C2O3F2 (P212121): theory against experiment

Volume. Calculations give 12.17 Å³/atom with r2SCAN+rVV10. In the lab it is 13.26 Å³/atom (diffraction).